Simulation summary

| crystal | space group | system | functional | remark | work function [eV] | expt. |
|---|---|---|---|---|---|---|
| rhombohedral graphite (C) | R-3m, rhombohedral | nanosheet, layer count 1 | LDA | doubtful | 4.55 | C (P63/mmc): work function = 4.8 eV (film, 7 layers, Kelvin probe force microscopy in ultra-high vacuum) |
| Li4Ag2PbBi | R3m | (11-20) surface, 4.7 Å film | PBE+D3(BJ) | - | 3.79 | - |
| RuCuAl4 | P4/nmm, tetragonal | (100) surface plane, 4.1 Å thick | PBE | - | 4.37 | - |
| B2 CoGa | Pm-3m | (110) surface, 10.2 Å film | PBE | - | 4.81 | - |